Simulation summary

AlB2 (P6/mmm) by WC -> mean atomic volume 8.6 A^3/atom
AgAu$_{6}$Pt (I4/mmm, no. 139), +1.5% biaxial strain in the (110) plane by r2SCAN meta-GGA -> lattice strain Δd/d$_{0}$ of the (110) planes -2.253 %
In$_{2}$MoO$_{8}$Sb (Cmmm, no. 65) by WC -> magnetization M 0.08 μ_B/atom
IrLiSnTi (F-43m, no. 216), on the lattice of LiHfIrSn by HSE06 hybrid DFT (remark: doubtful) -> electron band mass 1.67 m_e
HgS$_{4}$Zn$_{3}$ (P3m1, no. 156), -1% biaxial strain in the (0001) plane by DFT (PBEsol) -> mean atomic volume 20.3 A^3/atom
CdLaPSe (R-3m, no. 166) by r2SCANh -> computed E$_{g}$^dir 1.589 eV
PbSO3 (P21/m) by DFT (PBEsol) -> mean atomic volume 14.5 A^3/atom; vs observed: volume 14.77 Å³/atom (diffraction)
NaIn4I5 (R-3m), +2.4% biaxial strain in the (0001) plane by PBE0 -> computed energy band gap 2.73 eV
Pt$_{5}$W (P4/mmm, no. 123) by optB86b-vdW -> electronic density of states near the Fermi level (within about 0.2 eV) 1.198 states/eV per atom
CuNiPdSb (Pmmm, no. 47) by HSE06 hybrid DFT -> computed energy band gap 0.00 eV
GaNi$_{6}$Zr (P4/mmm, no. 123) by MACE-MPA-0 (machine-learned potential) -> E$_{f}$ -0.36 eV atom⁻¹
C$_{4}$SiV$_{2}$Zr (P3m1, no. 156), on the lattice of ZrMo2SiC4 by MS2 -> electronic density of states near the Fermi level (within about 0.2 eV) 0.328 states/eV per atom, spin polarization ratio near the Fermi energy 68.04 %, largest single-site spin moment (m$_{max}$) 1.109 μB
LaAlO3 (P21/m) by HSE06 hybrid DFT -> mean atomic volume 14.0 A^3/atom; vs observed: LaAlO3 (Pm-3m): volume 11.11 Å³/atom (diffraction)
Cd$_{2}$Mn$_{2}$SSe$_{3}$ (P1, no. 1), -1.2% uniaxial strain along [001] by TPSS -> computed energy band gap 1.40 eV
Ti4NbC3N2 (R-3m) by SevenNet-0 (machine-learned potential) -> mean atomic volume 10.2 A^3/atom
AlHgSbSe (R3m, no. 160) by HLE17 -> electron band mass 0.07 m_e
Hf$_{3}$W (Immm, no. 71), on the lattice of Ta3W by rev-vdW-DF2 -> electronic density of states near the Fermi level (within about 0.2 eV) 1.074 states/eV per atom, mean carrier speed at the Fermi energy 4.128 10⁵ m/s
C$_{2}$N$_{2}$NiSSe (Cm, no. 8), spins up-up-down by LDA+U (remark: doubtful) -> ΔE with respect to the FM-start solution 4.184 meV per Ni atom
PPtRu (F-43m, no. 216) by DFT (PBEsol) -> mean atomic volume 14.3 A^3/atom
AlBaCuF$_{6}$ (P312, no. 149), at 1.5 GPa by GW (G₀W₀@HSE06) -> computed E$_{g}$^dir 5.338 eV
MnReV$_{6}$ (Cmmm, no. 65) by r2SCAN meta-GGA -> mean atomic volume 13.0 A^3/atom
NbSe2 (P63/mmc), -2% biaxial strain in the (0001) plane by r2SCAN+D3(BJ) -> electronic density of states near the Fermi level (within about 0.4 eV) 0.575 states/eV per atom, strain energy 9.824 meV atom⁻¹, mean in-plane stress σ$_{∥}$ (positive = tensile) -3.802 GPa
AlLaNi (C2/m, no. 12), +1.12% shear strain between [010] and [100] by SevenNet-l3i5 (machine-learned potential) -> strain energy 0.287 meV atom⁻¹, shear stress 0.390 GPa
AgBCdHgSe4 (I-4, no. 82) by revTPSS -> computed energy band gap 0.19 eV